Calculated properties

B2 TiPd by DFT (PBE) => atomic volume 16.0 Å³/atom [experiment: volume 16.08 Å³/atom (diffraction)]
Al1 As1 Ga1 Sb1 (Pm) by revTPSS => computed smallest valence-to-conduction band gap at the same k-point 0.156 eV
VSe (vanadium monoselenide) (Cmcm) by DFT (PBEsol) => computed bandgap 0.26 eV
Al3 Ga3 In2 N8 (Pm) by DFT (PBEsol) => direction-averaged hole mass mh (harmonic mean) 0.607 m_e
Li1 O6 V2 Zn1 (R3) by PBE+U => max. atomic spin moment ms 0.970 μ_B
Sc1 Te2 Tl1 (I4/mcm) by r2SCAN meta-GGA => atomic volume 34.7 Å³/atom
S2 Se2 V1 W1, sheet, keeping the WMoS2Se2 lattice by DFT (PBE) => ⟨dNN⟩ 2.422 Å, thickness t measured between outermost atomic centres 3.396 Å, avg. NN distance at the V site (6 neighbors) 2.432 Å
Ge1 O8 Si2 Sn1 (Pmmm) by rSCAN => computed bandgap 3.21 eV
CuAu-ordered AlInAs2, under uniaxial strain of -0.8% in the [110] direction by DFT (PBEsol) => average electron effective mass 0.05 m_e
As2 Ga1 In3 Sb2 (P3m1) by DFT (PBEsol) => atomic volume 30.0 Å³/atom
diamond-cubic germanium by PW91 => electronic density of states near the Fermi level (within about 0.2 eV) 0.016 states/eV per atom
ScBO3 (scandium borate) (Pmmn) by DFT (PBE) => wavenumber of the lowest-lying optical phonon at the Brillouin zone centre (negative if imaginary) 149.3 cm-1
Cd1 Mg1 Te4 Zn2 (Cm) by HSE06@PBE => computed bandgap 2.00 eV
Al1 Ga1 Pb6 Zr10 (P-31m) by LAK => electronic density of states near the Fermi level (within about 0.4 eV) 0.558 states/eV per atom
Cu2NiSnS4 (copper nickel tin sulfide) (I-4) by DFT (PBEsol) => electronic density of states near the Fermi level (within about 0.2 eV) 0.707 states/eV per atom, spin polarization ratio near the Fermi energy -13.20 %, max. atomic spin moment ms 0.322 μ_B
I2 Mo1 P2 W1 (Pmc2_1), under 2 GPa by r2SCAN+D3(BJ) => atomic volume 21.5 Å³/atom
B2 YAu (Pm-3m) by PET-OMat-S (machine-learned potential) => K0 82 GPa
fluorite calcium fluoride, +4.5% [001]/[110] shear strain by DFT (PBEsol) (remark: doubtful) => direction-averaged hole mass mh (harmonic mean) 1.909 m_e
Fe1 Ge1 Sn1 (Ima2), AFM stacking of FM (110) layers by r2SCAN meta-GGA (remark: doubtful: it includes the strain energy of another functional's geometry) => energy relative to the ferromagnetically initialized state 153.9 meV per Fe atom
N2 Nb1 Ta1 (Imm2), Imm2 chemical order, 75% hetero-pairs by LAK => computed bandgap 0.00 eV
InSc2AlSe6 (R3) by MACE-MPA-0 (machine-learned potential) => K0 61 GPa
Mo3 Nb1 Ta3 W1 (Cmm2), under biaxial strain of -0.5% in the (001) plane by DFT (PBE) => computed bandgap 0.00 eV
half-Heusler titanium cobalt antimonide (F-43m), under 6 GPa by r2SCAN meta-GGA => direction-averaged hole mass mh (harmonic mean) 0.709 m_e [experiment: TiCoSb (half-Heusler C1b, F-43m) at ambient pressure: hole mass 1.9 m_e (single crystal, heavy holes, ARPES)]
NiAl (nickel monoaluminide) (R-3m) by MACE-MPA-0 (machine-learned potential) => formation enthalpy -0.41 eV atom⁻¹ [experiment: NiAl (Pm-3m): formation enthalpy -120 kJ/mol (thermochemical measurement)]
Ba4 Hf1 O12 Ti2 Zr1 (I4/mmm), ε_biax = +1% in the (001) plane, all other strains zero by DFT (PBEsol) => average electron effective mass 0.62 m_e
Rb4 S4 Sn1 (P-43m) by DFT-LDA => atomic volume 30.9 Å³/atom [experiment: Rb4 S4 Sn1 (P-43n): volume 33.81 Å³/atom (294 K, diffraction)]
W2MoSi6 (C222), at 5 GPa by DFT-LDA => atomic volume 12.8 Å³/atom
Co3 Ni1 Si8 (R-3m), under uniaxial strain of -2% in the [1-100] direction by DFT (PBE) => computed bandgap 0.00 eV
Al1 Br1 P1 Rb1 (Cc) by DFT (PBEsol) (remark: doubtful) => direction-averaged hole mass mh (harmonic mean) 2.067 m_e
Au1 In1 Sn2 (P4mm), under biaxial strain of +1% in the (001) plane by DFT (PBEsol) => atomic volume 23.3 Å³/atom
Al1 Ga1 O3 (R-3), under biaxial strain of -2.4% in the (10-10) plane by DFT (PBE) => unit-cell edge length c 13.09 Å, calculated density 5.262 g/cm³, ⟨dNN⟩ 1.874 Å, minimum first-shell distance around Al 1.851 Å, largest Al–ligand distance in the first coordination shell 1.987 Å, strain perpendicular to the (10-10) plane 1.749 %
Nb1 O6 Pb2 Sb1 (Pmm2) by LAK (remark: doubtful: it includes the strain energy of another functional's geometry) => formation enthalpy -1.90 eV atom⁻¹